Calculated properties

DFT-HSE06 run on GaIr₄MoRh₂ (P4/mmm, #123) finished: compression modulus = 322 GPa
PET-OMat-S (machine-learned potential) run on AuSbTe (C2/m, #12) finished: compression modulus = 22 GPa
DFT-r2SCAN run on CaCs₂SSe₃Zn₂ (Cm, #8) finished: compression modulus = 28 GPa
DFT-PBEsol run on Ca2Pt2In (C2/c) finished: compression modulus = 77 GPa
DFT (LDA) run on Ge2Bi2Se5 (P-3m1) finished: compression modulus = 53 GPa
DFT-PBEsol run on InLaMgSr (F4̄3m, #216) finished: compression modulus = 36 GPa
DFT-PBEsol run on WSnS3Se (Imm2) finished: compression modulus = 34 GPa
PET-MAD-S 1.6 (machine-learned potential) run on Hf₄Rh₅Sc (P4/mmm, #123) finished: compression modulus = 151 GPa
DFT-PBEsol run on In₃Rh₂Sc₃ (P6̄2m, #189) finished: compression modulus = 103 GPa
EAM (force field) run on AuCu₆Pd₂Pt₃ (I4mm, #107) (remark: doubtful: it relaxed to a cell whose proportions differ from the given one's by over 8%) finished: compression modulus = 161 GPa
DFT-r2SCAN run on zinc-blende MgSe (F4̄3m, #216) finished: compression modulus = 50 GPa [expt.: MgSe (Fm-3m): bulk modulus = 62.8 GPa (powder, energy-dispersive X-ray diffraction under pressure)]
PET-OMat-S (machine-learned potential) run on RhPt8Al2 (C2/m) finished: compression modulus = 218 GPa
HISS run on Ba₂NiO₆U (Fm3̄m, #225) (remark: doubtful) finished: compression modulus = 133 GPa
DFT (LDA) run on RuTi₃ (Immm, #71) finished: compression modulus = 168 GPa
DFT-PBEsol run on Al₈IrPt₄Rh (P2/m, #10) finished: compression modulus = 178 GPa
MACE-MPA-0 (machine-learned potential) run on Ti2Co3Pt3 (R-3m) finished: compression modulus = 241 GPa
PET-OMat-S (machine-learned potential) run on Mg2Pd2Pt4B (I4/mmm) finished: compression modulus = 168 GPa
EAM (force field) run on Ag₃Cu₄ (Cm, #8) finished: compression modulus = 130 GPa
rVV10 run on Hf₂S₂Se₄Zr (C2/m, #12) finished: compression modulus = 36 GPa
MACE-MPA-0 (machine-learned potential) run on Ge₂Pd₅Y₂ (P4/mmm, #123) finished: compression modulus = 114 GPa
DFT-r2SCAN run on HgSe (Cmc2₁, #36) finished: compression modulus = 50 GPa [expt.: HgSe (zincblende, F-43m): bulk modulus = 51.7 GPa]
DFT-r2SCAN run on NiAs-type MgTe (P63/mmc) finished: compression modulus = 50 GPa
DFT-PBEsol run on Pb3SnS3Se (R3m) finished: compression modulus = 58 GPa
PET-OMat-S (machine-learned potential) run on MgFe3O5 (Cmcm) (remark: not the ground state) finished: compression modulus = 155 GPa